{"compound": "Cs2CuCl4", "space_group": "Pnma", "method": "rev-vdW-DF2", "site-resolved spin magnetic moment of Cu [Bohr magnetons]": 0.49}
{"compound": "dolerophanite (Cu₂O(SO₄))", "method": "vdW-DF-cx", "site-resolved spin magnetic moment of Cu [Bohr magnetons]": 0.49, "experiment": "ordered moment = 0.86 μB (monoclinic dolerophanite, for Cu, 1.5 K, neutron powder diffraction)"}
{"compound": "green phase BaSm₂CuO₅", "method": "r2SCANh", "remark": "4f moments left out", "site-resolved spin magnetic moment of Cu [Bohr magnetons]": 0.68}
{"compound": "monoclinic CuF₂", "method": "BEEF-vdW", "site-resolved spin magnetic moment of Cu [Bohr magnetons]": 0.64, "experiment": "ordered moment = 0.75 μB (monoclinic distorted rutile, for Cu, neutron powder diffraction)"}
{"compound": "trippkeite CuAs₂O₄", "method": "DFT-PBEsol", "site-resolved spin magnetic moment of Cu [Bohr magnetons]": 0.61}
{"compound": "Rb₂CuCl₄", "space_group": "Cmce", "method": "RPBE", "site-resolved spin magnetic moment of Cu [Bohr magnetons]": 0.52}
{"compound": "Ba₂Cu₃O₄Cl₂", "space_group": "I4/mmm", "method": "PBE0", "site-resolved spin magnetic moment of Cu [Bohr magnetons]": 0.72, "experiment": "ordered moment = 0.58 μB (for Cu, 5 K, neutron powder diffraction)"}
{"compound": "Cu₃Mg(OH)₆Cl₂", "space_group": "P3̄m1", "method": "PBE+D3", "site-resolved spin magnetic moment of Cu [Bohr magnetons]": 0.62}
{"compound": "CuCd(SeO₃)₂", "space_group": "P2₁/c", "method": "optB86b-vdW", "site-resolved spin magnetic moment of Cu [Bohr magnetons]": 0.59}
{"compound": "blue vitriol (CuSO₄·5H₂O)", "method": "BLYP", "site-resolved spin magnetic moment of Cu [Bohr magnetons]": 0.68}
{"compound": "CuAl₂O₄ spinel", "method": "r2SCAN+rVV10", "site-resolved spin magnetic moment of Cu [Bohr magnetons]": 0.69}
{"compound": "CaCuP₂O₇", "space_group": "P2₁/c", "method": "DFT-r2SCAN", "site-resolved spin magnetic moment of Cu [Bohr magnetons]": 0.72}
{"compound": "BiCu₃O₂(SeO₃)₂Cl francisite", "method": "DFT-PBE", "site-resolved spin magnetic moment of Cu [Bohr magnetons]": 0.57}
{"compound": "tetragonal KCuF₃", "space_group": "I4/mcm", "method": "optB86b-vdW", "site-resolved spin magnetic moment of Cu [Bohr magnetons]": 0.58, "experiment": "ordered moment = 0.48 μB (polytype a, for Cu)"}
{"compound": "spinel CuV₂S₄", "method": "BLYP", "site-resolved spin magnetic moment of Cu [Bohr magnetons]": 0.00, "site-resolved spin magnetic moment of V [Bohr magnetons]": 1.25}
{"compound": "triclinic CuWO4", "space_group": "P-1", "method": "BLYP", "site-resolved spin magnetic moment of Cu [Bohr magnetons]": 0.56, "experiment": "ordered moment = 0.67 μB (triclinic cuproscheelite, for Cu)"}
{"compound": "green phase BaEr₂CuO₅", "method": "r2SCAN+rVV10", "remark": "4f moments left out", "site-resolved spin magnetic moment of Cu [Bohr magnetons]": 0.63}
{"compound": "BaHo2CuO5", "space_group": "Pnma", "method": "revPBE+D3", "remark": "4f moments left out", "site-resolved spin magnetic moment of Cu [Bohr magnetons]": 0.55}
{"compound": "Sr₂CuO₂Br₂", "space_group": "I4/mmm", "method": "B3LYP", "remark": "it relaxed far from the starting structure", "site-resolved spin magnetic moment of Cu [Bohr magnetons]": 0.62}
{"compound": "Y-124 (Ba₂YCu₄O₈)", "method": "r2SCAN+D4", "site-resolved spin magnetic moment of Cu [Bohr magnetons]": 0.47}
{"compound": "BaNd2CuO5", "space_group": "P4/mbm", "method": "DFT-PBE", "remark": "4f moments left out", "site-resolved spin magnetic moment of Cu [Bohr magnetons]": 0.55}
{"compound": "Sr2CuO2Cl2", "space_group": "I4/mmm", "method": "BLYP", "site-resolved spin magnetic moment of Cu [Bohr magnetons]": 0.00, "experiment": "ordered moment = 0.34 μB (for Cu, neutron scattering)"}
{"compound": "Cu₃CdTi₄O₁₂", "space_group": "Im3̄", "method": "r2SCAN+D3", "site-resolved spin magnetic moment of Cu [Bohr magnetons]": 0.64}
{"compound": "CuHg(SeO3)2", "space_group": "P21/c", "method": "DFT-r2SCAN", "site-resolved spin magnetic moment of Cu [Bohr magnetons]": 0.67}
{"compound": "monoclinic CuO", "method": "PBE+D3", "site-resolved spin magnetic moment of Cu [Bohr magnetons]": 0.00, "experiment": "ordered moment = 0.65 μB (for Cu)"}
{"compound": "Ca₂CuO₃", "space_group": "Immm", "method": "vdW-DF2", "site-resolved spin magnetic moment of Cu [Bohr magnetons]": 0.29, "experiment": "ordered moment = 0.09 μB (quasi one-dimensional corner-sharing Cu-O chain structure, single crystal, for Cu, zero-field muon spin relaxation)"}